Simulation summary

formula & symmetry & functional & result & lab value \\
\hline
fluorite-type PrH₂ & - & revPBE & lattice constant a 5.593 Å & a = 5.517 Å (fcc) \\
LiClO₄ & Pnma, no. 62 & RPBE & calculated smallest valence-to-conduction band separation at the same k-point 5.65 eV & - \\
sulvanite Cu3VS4 & P-43m & revTPSS & calculated smallest valence-to-conduction band separation at the same k-point 1.46 eV & - \\
9R-BaRuO3 & R-3m & vdW-DF3-opt2 & spin moment at the Ru site 0.22 Bohr magnetons & - \\
NaBH4 & P42/nmc & PBE0 & lattice constant a 4.333 Å; c-axis lattice parameter 5.836 Å & a = 4.332, c = 5.869 Å (10 K, neutron powder diffraction) \\
Cr2N & P-31m & PBEsol & average volume per atom 9 Å³ per atom & volume = 9.97 Å³/atom (diffraction) \\
Tl₃AsSe₃ & R3m, no. 160 & revTPSS & average volume per atom 29 Å³ per atom & volume = 28.50 Å³/atom (diffraction) \\
tellurobismuthite (Bi₂Te₃) & - & r²SCANh & Debye temperature θD 131 K & Debye temperature = 155 K (calorimetric, low-temperature limit) \\